First-principles data

According to PBEsol, a (110) slab of Fe (ca. 11 Å thick, outermost iron exchanged for rhodium) (remark: doubtful) has a work function of 4.6 eV.
According to PBE, the (110) surface of β-SbO2 in C2/c (10.1 Å film) has a work function of 5.7 eV.
At the PBE level, a (1 0 0) slab of rutile IrO2 (4.5 Å thin film) shows a work function of 6.0 eV.
According to SCAN, a sheet of Pb2Sn2Se5S (remark: doubtful) has a work function of 6.2 eV.
In experiments on GeSe (Pnma), the work function is 5.27 eV (photoemission). According to rSCAN, a sheet of rhombohedral GeSe in R3m (5 layers) (remark: doubtful) has a work function of 5.3 eV.
At the PBE+D2 level, a 2D sheet of TiZrPTe2 in #160 (2L) shows a work function of 5.0 eV.
According to PBE, a (0 1 0) slab of palladium nickel silicide (PdNiSi2) in #26 (17.5 Å thin film) has a work function of 4.2 eV.
According to r²SCAN, a (10-10) slab of Nb2CN in #166 (5.4 Å thin film) has a work function of 4.2 eV.